Simulation summary

[DFT (PBEsol)] fcc Sn: B0 = 54 GPa; vs experiment: Sn (β, I41/amd): bulk modulus 58.2 GPa (293 K)
[DFT-LDA] Cd₄S₂SeTe (Pm): density of states within about 0.2 eV of the Fermi energy = 0.143 states/eV per atom
[DFT (PBEsol)] CuBr, free-standing 2D crystal, on the lattice of CuI (remark: without LO-TO splitting): ω_max(Γ) = 183 cm-1
[DFT (PBEsol)] delta2-MoN: formation enthalpy = -0.61 eV atom⁻¹; vs experiment: MoN (phase not stated): formation enthalpy -0.363 eV/atom
[DFT (PBE)] GdGa2AlO6 (Cm): mean distance d_avg of the 6 nearest atoms from the Gd site = 2.276 Å
[DFT (PBEsol)] vacancy-ordered double perovskite Rb₂SnCl₆ (Fm3̄m): formation enthalpy = -1.56 eV atom⁻¹; vs experiment: formation enthalpy -1.761 eV/atom (single crystal, 298 K)
[DFT (PBE)] RuFe₃C₄ (R3) (remark: doubtful: the gap is so narrow that the bands may be inverted): reciprocal of the direction-averaged inverse hole effective mass = 1.549 m_0
[PET-OMat-S (machine-learned potential)] A15 Ta₃Au: average volume per atom = 17.9 Å³/atom; vs experiment: volume 17.78 Å³/atom (diffraction)
[LAK] LiLu₄AlS₈ (F4̄3m): reciprocal of the direction-averaged inverse hole effective mass = 0.653 m_0
[DFT (PBE)] rhombohedral LaAlO₃: conduction-band effective mass = 0.91 m_0
[SevenNet-0+D3(BJ) (machine-learned potential)] Be₂SnSiN₄ (Ama2): B0 = 192 GPa
[revPBE] zinc-blende GaSb (F-43m), +0.8% biaxial strain in the (110) plane: computed band gap = 0.00 eV; vs experiment: unstrained GaSb (zinc blende, F-43m): band gap 0.81 eV (0 K, temperature-dependent photoluminescence)
[DFT (PBE)] GeSc₂SeTe₃ (Imm2), +0.75% uniaxial strain along [001]: computed band gap = 0.15 eV
[PBE+U] KMnGeO₄ (P2₁): formation enthalpy = -2.02 eV atom⁻¹
[DFT (PBEsol)] KTaO3 (Pm-3m) (remark: doubtful): reciprocal of the direction-averaged inverse hole effective mass = 1.450 m_0
[DFT (PBE)] Nb₂CO (P3m1): B0 = 191 GPa
[DFT-LDA] WReS₄, free-standing 2D crystal: vacuum work function = 4.58 eV
[HSE06@PBE] WSSe, sheet, -0.5% biaxial strain in its plane: computed lowest direct bandgap = 2.259 eV
[DFT (PBE)] HfW₂TiO₈ (Cmmm), -0.5% uniaxial strain along [001]: average volume per atom = 11.6 Å³/atom
[DFT (PBE)] rock-salt ScN: volumetric mass density = 4.266 g/cm³, average nearest-neighbor distance ⟨dNN⟩ = 2.256 Å, a-axis lattice constant = 4.511 Å, mean distance d_avg of the 6 nearest atoms from the Sc site = 2.256 Å; vs experiment: density 4.21 g/cm³ (cubic, theoretical (fully dense) density), a = 4.51 Å (rock-salt)
[r2SCAN meta-GGA] GeSnS2Se2, sheet, -2.4% uniaxial strain along a shortest lattice vector: conduction-band effective mass = 0.38 m_0
[LDA+U] BaSrMn2O6 (P-6m2) (remark: not the ground state): net magnetic moment μ = 0.60 μB per atom
[DFT (PBEsol)] NiCuAl₂ (P4/mmm), +3.6% biaxial strain in the (001) plane (remark: doubtful): mean biaxial stress (tension positive) = 4.827 GPa
[DFT (PBE)] B3 MgO: formation enthalpy = -2.63 eV atom⁻¹; vs experiment: MgO (Fm-3m): formation enthalpy -602 kJ/mol (298 K)
[WC] CsBiMo2O8 (P-3m1), on the lattice of CsInMo2O8: computed lowest direct bandgap = 3.332 eV
[HSE06@PBE] Ga₂Al₂PAs₃ (Cm), -2% uniaxial strain along [100]: computed lowest direct bandgap = 1.643 eV
[vdW-DF] WS2 (P-3m1), at 3 GPa: density of states within about 0.2 eV of the Fermi energy = 0.396 states/eV per atom, ⟨vF⟩ = 4.194 10⁵ m/s, enthalpy difference with respect to the R3m structure = 278.4 meV per atom
[DFT (PBE)] SnZnSe₂ (R3̄m): density of states within about 0.2 eV of the Fermi energy = 0.125 states/eV per atom
[PET-OMat-S (machine-learned potential)] CrTiNbN₃ (P3̄m1): average volume per atom = 9.8 Å³/atom
[GFN1-xTB (tight binding)] h-BN (P63/mmc), +3% uniaxial strain along [1-100], other dimensions held: computed band gap = 3.23 eV; vs experiment: unstrained BN (hexagonal, P63/mmc): band gap 6.0 eV
[DFT (PBEsol)] SrLaGaO₄ (I4mm), +1.5% biaxial strain in the (110) plane, other dimensions held: conduction-band effective mass = 0.67 m_0
[vdW-DF] WMoS₂Se₂ (P6̄m2): average volume per atom = 21.5 Å³/atom